Simulation summary

YNiCuZn (space group R3m), +2% uniaxial strain parallel to [11-20]
functional: SOGGA11
cell volume per atom: 18.6 Å³/atom

L12 CoPt3, +0.75% uniaxial strain parallel to [110]
functional: DFT-PBEsol
cell volume per atom: 14.1 Å³/atom
observed: unstrained CoPt3 (Pm-3m): volume 14.06 Å³/atom (diffraction)

anti-CdI2-type dititanium oxide (space group P-3m1), -3% uniaxial strain parallel to [1-100]
functional: DFT-r2SCAN
cell volume per atom: 12.0 Å³/atom

Cu2ZnPbS4 (space group Ama2)
functional: DFT-r2SCAN
cell volume per atom: 20.7 Å³/atom

Li2MgSiS4 (space group I-4), biaxially strained by -1% in the (001) plane
functional: DFT-PBEsol
cell volume per atom: 19.9 Å³/atom

Be2ZnSe2Te (space group I-4m2)
functional: SevenNet-0 (machine-learned potential)
cell volume per atom: 21.2 Å³/atom

Sr2AgTl (space group P21/m)
functional: DFT-r2SCAN
cell volume per atom: 34.2 Å³/atom

AcInOSe2 (space group P4/nmm)
functional: DFT-PBEsol
cell volume per atom: 23.6 Å³/atom

hexabromodisilane (SiBr3) (space group R-3)
functional: r2SCAN+D3(BJ)
remark: doubtful: two programs disagree under rev-vdW-DF2
cell volume per atom: 33.5 Å³/atom
observed: SiBr3 (C2/m): volume 33.76 Å³/atom (173 K, diffraction)

MgTa2S4 (space group Imm2), at p = 16 GPa
functional: DFT-r2SCAN
cell volume per atom: 16.2 Å³/atom

Ti3AuIn2 (space group P4/mmm)
functional: SOGGA
cell volume per atom: 17.6 Å³/atom

MgCu2GeTe4 (space group Pmm2)
functional: PET-OMat-S (machine-learned potential)
cell volume per atom: 29.2 Å³/atom

Sc4Pd2AgIn (space group R-3m), biaxially strained by +0.5% in the (11-20) plane
functional: DFT-r2SCAN
cell volume per atom: 19.6 Å³/atom

alpha-chromium metal
functional: DFT-HSE06
cell volume per atom: 11.1 Å³/atom
observed: volume 11.99 Å³/atom (diffraction)

lanthanum yttrium oxide (LaYO3) (space group P-6m2), biaxially strained by +1.6% in the (0001) plane
functional: DFT-PBEsol
cell volume per atom: 20.8 Å³/atom

Zr6Ge2N (space group P-31m), +2% biaxial strain in the (11-20) plane
functional: PET-MAD-S 1.6 (machine-learned potential)
cell volume per atom: 21.1 Å³/atom